When trigonal In3P2N [#156] is calculated with DFT-r2SCAN, the enthalpy of formation is -0.11 eV atom⁻¹.
We ran revTPSS on HfTi2NbN4 [P3m1] and found that its enthalpy of formation is -1.56 eV atom⁻¹.
When monoclinic In2GaP2Bi [#8] is calculated with r²SCAN+SOC (remark: doubtful: it includes the strain energy of another functional's geometry), the enthalpy of formation is -0.22 eV atom⁻¹.
When monoclinic BaCaAu2AsP [#12] is calculated with DFT-HSE06, the enthalpy of formation is -0.98 eV atom⁻¹.
We ran WC on half-Heusler TiIrSb and found that its enthalpy of formation is -0.79 eV atom⁻¹.
We ran DFT-r2SCAN on orthorhombic Ga3PAsN [#44] and found that its enthalpy of formation is -0.30 eV atom⁻¹.
We ran DFT-r2SCAN on trigonal Ga2B4As3Sb3 [#156] and found that its enthalpy of formation is 0.07 eV atom⁻¹.
When tetragonal BeMgGe2As4 [#121] is calculated with PBEsol+D3(BJ) (remark: doubtful: it includes the strain energy of another functional's geometry), the enthalpy of formation is -0.10 eV atom⁻¹.
We ran PBEsol+D3(BJ) on orthorhombic Ba2Zn3Sn [#25] and found that its enthalpy of formation is -0.31 eV atom⁻¹.
We ran AM05 on monoclinic RhCu2Ag2 [#12] and found that its enthalpy of formation is 0.17 eV atom⁻¹.
When rhombohedral LiLaAg2 [#166] is calculated with mBEEF, the enthalpy of formation is -0.32 eV atom⁻¹.
When orthorhombic ZrSi3CGe3 [#38] is calculated with DFT-PBEsol, the enthalpy of formation is 0.12 eV atom⁻¹.
We ran DFT-r2SCAN on ZrTiAu [I4mm] and found that its enthalpy of formation is -0.42 eV atom⁻¹.
When IrGe (Pnma) is measured, the formation enthalpy is -66.21 kJ/mol, or -0.3431 eV/atom (direct synthesis calorimetry). When cubic IrGe [#198] is calculated with MACE-MPA-0 (machine-learned potential), the enthalpy of formation is -0.16 eV atom⁻¹.
We ran WC on triclinic Cd2GeSiAsP3 [#1] (remark: doubtful: it includes the strain energy of another functional's geometry) and found that its enthalpy of formation is -0.12 eV atom⁻¹.
We ran DFT-PBEsol on TiTaCN [R-3m] and found that its enthalpy of formation is -1.19 eV atom⁻¹.
We ran DFT-HSE06 on monoclinic Nb3CN2 [#8] (remark: doubtful: it includes the strain energy of another functional's geometry) and found that its enthalpy of formation is -0.95 eV atom⁻¹.
We ran DFT-PBEsol on monoclinic In3Te2S2 [#12] and found that its enthalpy of formation is -0.39 eV atom⁻¹.
We ran DFT-r2SCAN on monoclinic BeZn2SeTeS [#8] and found that its enthalpy of formation is -0.76 eV atom⁻¹.
We ran optB88-vdW on orthorhombic BaSrMg2SiGe [#44] (remark: doubtful: it includes the strain energy of another functional's geometry) and found that its enthalpy of formation is -0.52 eV atom⁻¹.
When tetragonal SrGaAlS4 [#125] is calculated with PET-MAD-S 1.6 (machine-learned potential), the enthalpy of formation is -1.55 eV atom⁻¹.
We ran MS2 on AgTl2GaF6 [P-3m1] (remark: doubtful: it includes the strain energy of another functional's geometry) and found that its enthalpy of formation is -1.80 eV atom⁻¹.
We ran optB88-vdW on InAl4Sb5 [R3m] (remark: doubtful: it includes the strain energy of another functional's geometry) and found that its enthalpy of formation is -0.20 eV atom⁻¹.
When tetragonal HfNb2Ru3 [#123] is calculated with BEEF-vdW, the enthalpy of formation is -0.39 eV atom⁻¹.